Calculated properties

Li3In (I4/mmm); PET-OMat-S (machine-learned potential); G_VRH: 14.26 GPa; VRH-averaged elastic modulus E: 35.81 GPa; elastic tensor component C11: 50.58 GPa; elastic tensor component C12: 2.52 GPa; elastic tensor component C13: 20.05 GPa; elastic tensor component C33: 33.23 GPa
GaAlNb6C2 (#38), +3% biaxial strain in the (010) plane, other dimensions held; PBEsol; calculated band-gap energy: 0.0 eV
BiHgBaCs (#216); r2SCAN; hole effective mass mh* harmonically averaged over directions: 0.373 mₑ
beta-trisilicon tetranitride; PBEsol; minimum optical phonon frequency ω_min at the Γ point (imaginary modes negative): 174.2 cm⁻¹; average electronic part of the relative permittivity: 4.307; isotropically averaged refractive index n(λ → ∞): 2.075; Δn (ne − no): 0.019; vs experiment: electronic permittivity 4, refractive index 2.05 (β, at 589 nm, least principal value, depends strongly on additives or impurities)
Sn2ZnY (#129), +3.6% uniaxial strain along [100], other dimensions held; PET-MAD-S 1.6 (machine-learned potential); total energy per atom referenced to zero strain: 9.650 meV/atom; applied uniaxial stress (σ > 0 for tension): 3.652 GPa
MgScAl6 (P4/mmm), -0.5% biaxial strain in the (001) plane; PBEsol; mean density of states in a window of roughly ±0.2 eV centred on EF: 0.396 states/eV per atom; total energy per atom referenced to zero strain: 0.402 meV/atom; average in-plane stress (σxx + σyy)/2 (tensile > 0): -0.876 GPa
CrLi3H6 (#12); LDA (remark: doubtful); effective mass of electrons: 1.39 mₑ
InScSr2Te4 (#10); mBEEF; formation energy: -1.3 eV atom⁻¹
In4Al3N2Sb5 (R3m); PBEsol; mean density of states in a window of roughly ±0.4 eV centred on EF: 0.156 states/eV per atom
V2CoSi2 (#127); r2SCAN; magnetic moment per atom: 0.3 μB per atom
Ni5Au2Rh4 (#2); HISS; magnetic moment per atom: 0.9 μB per atom
Co2PuSi2 (#69); MS-PBEl (remark: doubtful); magnetic moment per atom: 1.0 μB per atom
Cd3PbSeTe3 (#25), +0.5% biaxial strain in the (001) plane; HSE06; effective mass of electrons: 0.27 mₑ
Hf2SnS4Te2 (P3m1); r2SCAN (remark: doubtful: it includes the strain energy of another functional's geometry); formation energy: -1.1 eV atom⁻¹
Au2SrGeS2Se2 (#1); HSE12s (remark: doubtful: it includes the strain energy of another functional's geometry); energy difference ΔE with respect to the C2 ordered configuration: -14.53 meV/atom
C20H18F2N2O4 (P-1); HISS; calculated Eg (direct): 2.527 eV
SnAlTa4 (#97), on the lattice of Ta4AlGe; LDA; calculated band-gap energy: 0.0 eV
Sn6SSe2Te3 (C2/m); PET-MAD-S 1.6 (machine-learned potential); volume: 29 Å3/atom
ZnPd5Zr (#123); MACE-MPA-0 (machine-learned potential); minimum optical phonon frequency ω_min at the Γ point (imaginary modes negative): 93.89 cm⁻¹
C7H5P (Pc), +1% uniaxial strain along [010]; r2SCAN (remark: doubtful: the cell may not be fully relaxed); effective mass of electrons: 2.34 mₑ
Nb2WReS8 (Pm); SG4 (remark: doubtful: it includes the strain energy of another functional's geometry); total energy with respect to the Pmm2 configuration with 0% unlike-atom pairs: -108.8 meV/atom
AgPt (#166), at 5 GPa; r2SCAN; calculated band-gap energy: 0.0 eV
ordered In0.75Ga0.25Sb (#121), -1% uniaxial strain along [110]; MS1; total energy per atom referenced to zero strain: 0.887 meV/atom; applied uniaxial stress (σ > 0 for tension): -0.646 GPa
Cu2SnTe3 (Imm2), +1.5% biaxial strain in the (010) plane; HSE06 (remark: doubtful); calculated Eg (direct): 0.267 eV
CuNiCo2 (#11); vdW-DF-cx; magnetic moment per atom: 0.9 μB per atom
CoMn2Cr (#225), +2.4% biaxial strain in the (110) plane; r2SCAN; volume: 13 Å3/atom
Sn5Se6 (#166), on the lattice of Sn5Te6; rev-vdW-DF2; mean density of states in a window of roughly ±0.4 eV centred on EF: 0.522 states/eV per atom
chi-Co3W, +0.8% biaxial strain in the (10-10) plane; HSE06; mean density of states in a window of roughly ±0.2 eV centred on EF: 0.259 states/eV per atom; spin polarization near EF: -9.63 %; maximum atom-resolved spin moment: 1.278 Bohr magnetons
FeNi2B (Pnma); r2SCAN; mean density of states in a window of roughly ±0.4 eV centred on EF: 0.592 states/eV per atom; spin polarization near EF: -43.37 %; maximum atom-resolved spin moment: 2.774 Bohr magnetons
ZnMg2GeO4 (#12); PBEsol; hole effective mass mh* harmonically averaged over directions: 1.578 mₑ; G_VRH: 69.87 GPa; VRH-averaged elastic modulus E: 181.7 GPa; median energy of optical transitions: 6.219 eV; ν (Hill average): 0.300
Ca10N4SeS3 (#1); PET-OMAD-S (machine-learned potential); formation energy: -1.4 eV atom⁻¹
Ag2Au5V (#139); vdW-DF-C09; magnetic moment per atom: 0.3 μB per atom